First-principles data

GaAl2B2P5 in R3m by GGA-PBEsol (remark: without LO-TO splitting) => highest phonon wavenumber at q = 0 (without LO–TO splitting) 750 cm^-1
Rb2Na2MgZn3As4 in Fmm2, at 3 GPa by PET-OMat-S+D3(BJ) (machine-learned potential) (remark: without LO-TO splitting) => highest phonon wavenumber at q = 0 (without LO–TO splitting) 317 cm^-1
chalcopyrite CuInS2, (001) plane strained biaxially by +2% by r²SCAN (remark: without LO-TO splitting) => highest phonon wavenumber at q = 0 (without LO–TO splitting) 311 cm^-1; vs expt.: unstrained CuInS2 (I-42d): highest zone-centre phonon 328 cm⁻¹ (infrared spectroscopy)
ordered In0.25Al0.75Se in P63mc by rVV10 (remark: without LO-TO splitting) => highest phonon wavenumber at q = 0 (without LO–TO splitting) 434 cm^-1
RuPdGa2 in Fm-3m by MACE-MPA-0 (machine-learned potential) (remark: without LO-TO splitting) => highest phonon wavenumber at q = 0 (without LO–TO splitting) 169 cm^-1
Ti2Ni3 in C2/m by SevenNet-l3i5 (machine-learned potential) (remark: without LO-TO splitting) => highest phonon wavenumber at q = 0 (without LO–TO splitting) 290 cm^-1
InAl7N5AsP2 in Pm, -2% uniaxial strain along [010] by r²SCAN (remark: without LO-TO splitting) => highest phonon wavenumber at q = 0 (without LO–TO splitting) 727 cm^-1
MoSnS4 in I-4 by GGA-PBEsol (remark: without LO-TO splitting) => highest phonon wavenumber at q = 0 (without LO–TO splitting) 434 cm^-1
MnCo2In3 in Cmmm by SevenNet-l3i5 (machine-learned potential) (remark: without LO-TO splitting) => highest phonon wavenumber at q = 0 (without LO–TO splitting) 228 cm^-1
PtSe in R3m, (0001) plane strained biaxially by +3% by GGA-PBEsol (remark: without LO-TO splitting) => highest phonon wavenumber at q = 0 (without LO–TO splitting) 217 cm^-1
CaLaPd2As2 in P-3m1, +2.4% uniaxial deformation along [11-20] by r²SCAN (remark: without LO-TO splitting) => highest phonon wavenumber at q = 0 (without LO–TO splitting) 217 cm^-1
Cd2MgSTe2 in Cm by GGA-PBEsol (remark: without LO-TO splitting) => highest phonon wavenumber at q = 0 (without LO–TO splitting) 334 cm^-1